{"formula": "zinc-blende ZnO", "xc": "rSCAN", "average volume per atom [Å³ per atom]": 12, "measured": "ZnO (P63mc): volume = 11.90 Å³/atom (293 K, diffraction)"}
{"formula": "Bh CoPt", "sg": "No. 187", "xc": "PBE", "average DOS within approximately ±0.2 eV of the Fermi level [states/eV per atom]": 0.954, "⟨vF⟩ [10⁵ m/s]": 3.811, "spin polarization near EF [%]": -64.37, "maximum site-projected spin moment [Bohr magnetons]": 1.891, "measured": "CoPt (CuAuI type, P4/mmm): ordered moment = 1.6 μB (for Co, atomically ordered)"}
{"formula": "NiCu5", "sg": "P4/mmm", "case": "+0.5% uniaxial strain along [100]", "xc": "PBE", "theoretical energy gap [eV]": 0.0}
{"formula": "Ge4Te3S", "case": "sheet, +2.4% biaxial strain in its plane", "xc": "PBE+rVV10L", "theoretical smallest direct gap [eV]": 1.087}
{"formula": "TiVSiGe", "sg": "No. 6", "case": "-0.8% biaxial strain in the (010) plane", "xc": "PBEsol", "lattice constant a [Å]": 2.778, "lattice parameter b [Å]": 3.699, "lattice parameter c [Å]": 5.601, "crystallographic density Dx [g/cm^3]": 5.906, "⟨dNN⟩ [Å]": 2.510, "d_min(Ge–first shell) [Å]": 2.544}
{"formula": "CaMgFeH6", "sg": "No. 216", "case": "+1.5% biaxial strain in the (110) plane", "xc": "PBEsol", "average volume per atom [Å³ per atom]": 8}
{"formula": "Pt3PdGeSi3", "sg": "No. 6", "case": "+4.5% biaxial strain in the (100) plane", "xc": "PBEsol", "maximum distance from Pd to its first-shell neighbors [Å]": 3.142, "strain component in the direction normal to (100) [%]": -3.779}
{"formula": "KYCuO3", "sg": "No. 44", "xc": "SevenNet-0 (machine-learned potential)", "lowest optical phonon frequency at Γ (imaginary shown as negative) [1/cm]": -171.2}
{"formula": "B2NAs", "sg": "No. 115", "case": "+0.5% biaxial strain in the (110) plane", "xc": "r2SCAN", "remark": "without LO-TO splitting", "highest phonon wavenumber at q = 0 (without LO–TO splitting) [1/cm]": 856}
{"formula": "BaW6O18", "sg": "No. 183", "case": "-1.5% biaxial strain in the (0001) plane", "xc": "PBEsol", "remark": "doubtful", "energy relative to the unstrained structure [meV/atom]": 9.925}
{"formula": "Re2S3Se", "sg": "Cm", "xc": "LDA", "ΔHf [eV per atom]": -0.5}
{"formula": "ordered Mg0.75Zn0.25O", "sg": "No. 123", "xc": "revPBE+U+D3(BJ)-ATM", "energy per atom referenced to the R-3m structure [meV/atom]": 0.39}
{"formula": "BaBiS2F", "sg": "P4/nmm", "xc": "LDA", "remark": "doubtful: the k-points may have missed a band edge, or a crossing of bands", "theoretical energy gap [eV]": 0.8}
{"formula": "ordered Si0.5Sn0.5", "sg": "No. 186", "xc": "LDA", "incompressibility [GPa]": 66}
{"formula": "Ca3GeO", "sg": "No. 221", "case": "on the lattice of Ca3PbO", "xc": "MACE-MPA-0 (machine-learned potential)", "GH [GPa]": 37.64, "VRH-averaged elastic modulus E [GPa]": 88.93, "elastic tensor component C11 [GPa]": 87.31, "elastic tensor component C12 [GPa]": 26.13, "elastic tensor component C44 [GPa]": 43.23}
{"formula": "Ru9Rh", "sg": "P-6m2", "case": "+2.4% biaxial strain in the (0001) plane", "xc": "PBEsol", "average volume per atom [Å³ per atom]": 14}
{"formula": "Sn2OF2", "sg": "No. 12", "case": "-0.5% biaxial strain in the (001) plane", "xc": "LDA", "average volume per atom [Å³ per atom]": 17, "measured": "unstrained Sn2OF2 (C2/m): volume = 18.87 Å³/atom (diffraction)"}
{"formula": "NaLi3C2O6", "sg": "No. 12", "case": "at 4 GPa", "xc": "GLLB-SC", "CBM effective mass [m₀]": 2.17}
{"formula": "potassium cobalt fluoride", "sg": "No. 123", "xc": "LDA", "average DOS within approximately ±0.4 eV of the Fermi level [states/eV per atom]": 0.717, "maximum site-projected spin moment [Bohr magnetons]": 2.572, "measured": "ordered moment = 3.33 μB (powder, for Co, neutron diffraction)"}
{"formula": "Y2ScAlO6", "sg": "No. 187", "case": "at 3 GPa", "xc": "PBEsol", "lattice constant a [Å]": 3.491, "lattice parameter c [Å]": 11.66, "crystallographic density Dx [g/cm^3]": 4.665, "⟨dNN⟩ [Å]": 1.998, "d_min(Al–first shell) [Å]": 1.783, "maximum distance from Al to its first-shell neighbors [Å]": 1.783}
{"formula": "Ti3AlO6", "sg": "No. 146", "xc": "SevenNet-l3i5 (machine-learned potential)", "elastic tensor component C44 [GPa]": 62.61}
{"formula": "MoSiC2", "sg": "P3m1", "xc": "r2SCAN", "remark": "without LO-TO splitting", "highest phonon wavenumber at q = 0 (without LO–TO splitting) [1/cm]": 778}
{"formula": "Sc2AlGaP4", "sg": "No. 156", "xc": "MACE-MPA-0 (machine-learned potential)", "lowest optical phonon frequency at Γ (imaginary shown as negative) [1/cm]": 18.14}
{"formula": "WZ aluminum arsenide", "xc": "PBE", "average volume per atom [Å³ per atom]": 24, "measured": "AlAs (F-43m): volume = 22.67 Å³/atom (diffraction)"}
{"formula": "SrMg2Bi2", "sg": "No. 164", "case": "on the lattice of CaMg2Bi2", "xc": "PBE", "theoretical energy gap [eV]": 0.6}
{"formula": "Al2SiO5", "sg": "No. 15", "xc": "PBE", "energy per atom referenced to the P-1 structure [meV/atom]": 83.21}
{"formula": "YAlN2", "sg": "No. 166", "xc": "LDA", "incompressibility [GPa]": 205}
{"formula": "SnGe4Si", "sg": "No. 156", "xc": "MACE-MPA-0 (machine-learned potential)", "incompressibility [GPa]": 67}
{"formula": "LuYAl2O6", "sg": "No. 155", "case": "at 3 GPa", "xc": "r2SCAN", "lattice constant a [Å]": 5.223, "lattice parameter c [Å]": 12.51, "crystallographic density Dx [g/cm^3]": 6.974, "⟨dNN⟩ [Å]": 1.943, "d_min(Al–first shell) [Å]": 1.873, "maximum distance from Al to its first-shell neighbors [Å]": 1.880}
{"formula": "PdNi6AgIn4", "sg": "No. 25", "case": "+0.75% biaxial strain in the (001) plane", "xc": "PET-OMAD-S (machine-learned potential)", "average volume per atom [Å³ per atom]": 16}
{"formula": "tungsten disulfide", "sg": "No. 194", "case": "+2% biaxial strain in the (0001) plane", "xc": "GFN1-xTB (tight binding)", "remark": "without LO-TO splitting", "highest phonon wavenumber at q = 0 (without LO–TO splitting) [1/cm]": 437, "measured": "unstrained WS2 (P63/mmc): highest zone-centre phonon = 438.3 cm⁻¹ (powder, 300 K, infrared reflectance)"}
{"formula": "LiInTe2", "sg": "P3m1", "xc": "LDA", "lowest optical phonon frequency at Γ (imaginary shown as negative) [1/cm]": 24.04}